DFT results

## ordered Si0.5Ge0.5 [P3m1, trigonal], +1.6% biaxial strain in the (0001) plane, other dimensions held
DFT-PBE results
computed smallest direct gap: 0.191 eV

## BaTiO3 [Amm2, orthorhombic]
SevenNet-l3i5 (machine-learned potential) results
energy of formation: -3.09 eV per atom
measured: BaTiO3 (P4mm): formation enthalpy -1659.8 kJ/mol (298 K)

## Y2TaNbO8 [C2], -1.2% biaxial strain in the (010) plane
DFT-PBEsol results
lattice constant a: 6.876 Å
lattice constant b: 11.01 Å
lattice constant c: 4.986 Å
density: 6.740 g/cm³
mean distance to the nearest neighbour: 1.952 Å
shortest distance from Y to its first shell of neighbours: 2.257 Å

## Ni2CuSn [Ama2]
DFT-PBEsol results
volume: 12.8 Å³ per atom
measured: Ni2CuSn (Fm-3m): volume 13.05 Å³/atom (diffraction)

## Y6GaAlN8 [C2/m]
PET-MAD-S 1.6+D3(BJ) (machine-learned potential) results
shear modulus (Hill average): 88.42 GPa
Young's modulus (Hill average): 226.2 GPa

## Pb2TiMnO6 [Fm-3m, cubic]
DFT-PBE results
remark: not the ground state
net moment: 0.30 μB per atom

## RuTe2 [Pa-3], +3% biaxial strain in the (001) plane
DFT-PBE results
volume: 23.6 Å³ per atom
measured: unstrained RuTe2 (Pa-3): volume 21.75 Å³/atom (diffraction)

## ZrW3S8 [Pmm2, orthorhombic]
PBE+D3(BJ) results
volume: 18.3 Å³ per atom

## ordered YIn0.5Ga0.5O3 [P-6m2, hexagonal]
DFT-PBEsol results
energy of formation: -2.70 eV per atom

## ordered Zn0.5Cd0.5Se0.5Te0.5 [Pmm2, orthorhombic], +2% uniaxial strain along [010], other dimensions held
PBE+D3(BJ) results
mean electron mass: 0.07 electron masses

## ordered Mg0.5Zn0.5O [R3m, rhombohedral]
DFT-PBE results
lowest optical phonon at the zone centre (negative if imaginary): 119.1 cm⁻¹
mean electronic relative permittivity: 3.827

## ordered SrZr0.5Ti0.5O3 [I4/m, tetragonal]
DFT-PBEsol results
energy of formation: -3.54 eV per atom